DFT results

formula	symmetry	case	observed	functional	remark	highest zone-center phonon frequency [cm-1]
magnesium hafnate	R-3	-	-	GGA-PBE	without LO-TO splitting	653
AlGa2BSb4	Pm	-	-	MACE-MPA-0 (machine-learned potential)	without LO-TO splitting	433
lithium copper indium sulfide (LiCuIn2S4)	I-4	-	-	GGA-PBE	without LO-TO splitting	365
B2NAs	P-6m2	-	-	rev-vdW-DF2	without LO-TO splitting	1187
wurtzite indium phosphide	-	-2% biaxial strain in the (0001) plane	unstrained InP (zincblende, F-43m): highest zone-centre phonon = 308.2 cm⁻¹ (4.2 K, quoted from earlier work)	Vashishta (force field)	without LO-TO splitting	367
lanthanum scandate	P3m1	on the lattice of LaYO3	-	GGA-PBEsol	without LO-TO splitting	580
Zr4CN	P2/c	-	-	SevenNet-0 (machine-learned potential)	without LO-TO splitting	579
SnGeSi2O8	P2/m	-	-	GGA-PBE	without LO-TO splitting	862
intermetallic Ta3WMo3	R3m	-	-	EAM (force field)	without LO-TO splitting	228
boron nitride	P-6m2	+1% biaxial strain in the (0001) plane	unstrained BN (hexagonal layered (h-BN), P63/mmc): highest zone-centre phonon = 1365 cm⁻¹ (powder, Raman spectroscopy)	optB88-vdW	without LO-TO splitting	1307
B3 aluminum phosphide	-	-1.2% biaxial strain in the (110) plane	unstrained AlP (zincblende, F-43m): zone-centre TO phonon = 54.5 meV, or 440 cm⁻¹	SevenNet-l3i5+D3(BJ) (machine-learned potential)	without LO-TO splitting	418
delta′-niobium nitride	-	-	-	MACE-MPA-0 (machine-learned potential)	without LO-TO splitting	613
lanthanum aluminum boride (LaAl2B)	P6222	-	-	SevenNet-l3i5 (machine-learned potential)	without LO-TO splitting	655
rutile germanium dioxide	-	+1% biaxial strain in the (001) plane	unstrained GeO2 (rutile, P42/mnm): highest zone-centre phonon = 870 cm⁻¹ (B2g Raman)	r²SCAN	without LO-TO splitting	832
ScAsSe2Te	R3m	on the lattice of ScSbSe2Te	-	PBE+D3(BJ)	without LO-TO splitting	254
LiNbO3	Pm-3m	-	LiNbO3 (R-3): highest zone-centre phonon = 738 cm⁻¹ (powder, Raman scattering)	DFT-LDA	without LO-TO splitting	598
NiFeC2O6	R-3	-	-	PET-OMat-S (machine-learned potential)	not the ground state; without LO-TO splitting	1378
GeTiO3	Pm-3m	-	-	GGA-PBEsol	without LO-TO splitting	584
MoTaS2Se2	P-6m2	+2.4% biaxial strain in the (0001) plane	-	rev-vdW-DF2	without LO-TO splitting	385
ScKSiO4	P63	-	-	SevenNet-l3i5 (machine-learned potential)	without LO-TO splitting	995
indium gold telluride (InAuTe)	P63/mmc	-	-	optB88-vdW	without LO-TO splitting	124
cadmium bismuth chloride (Cd2BiCl)	R-3m	-	-	PET-OMat-S (machine-learned potential)	without LO-TO splitting	92
RuCoPd2Si8	P4mm	-	-	MACE-MPA-0 (machine-learned potential)	without LO-TO splitting	350
cadmium cyanamide	R-3m	-	-	optB88-vdW	without LO-TO splitting	1975
hexagonal gallium(II) sulfide	-	-	highest zone-centre phonon = 359 cm⁻¹ (layered hexagonal, Raman spectroscopy)	PBE+D3(BJ)	without LO-TO splitting	368
half-Heusler CuMgSb	-	+1.5% biaxial strain in the (001) plane, other dimensions held	-	PET-MAD-S 1.6 (machine-learned potential)	without LO-TO splitting	205
fct iron platinum	-	-	-	GGA-PBE	without LO-TO splitting	226
GeSi3	P-4m2	+1.2% biaxial strain in the (100) plane	Si0.75Ge0.25 (diamond-type random alloy, Fd-3m): highest zone-centre phonon = 502 cm⁻¹ (film, 300 K, Raman scattering)	Tersoff (force field)	without LO-TO splitting	510
rubidium niobium chloride (Rb2NbCl6)	Fm-3m	-	-	GGA-PBEsol	without LO-TO splitting	333
rubidium bismuth fluoride (RbBiF4)	R-3m	on the lattice of KBiF4	-	SevenNet-l3i5 (machine-learned potential)	without LO-TO splitting	444
yttrium scandium indium nitride (YScInN3)	P3m1	-	-	r²SCAN	without LO-TO splitting	604
intermetallic RuPtCu2Al8	C222	-	-	MACE-MPA-0 (machine-learned potential)	without LO-TO splitting	337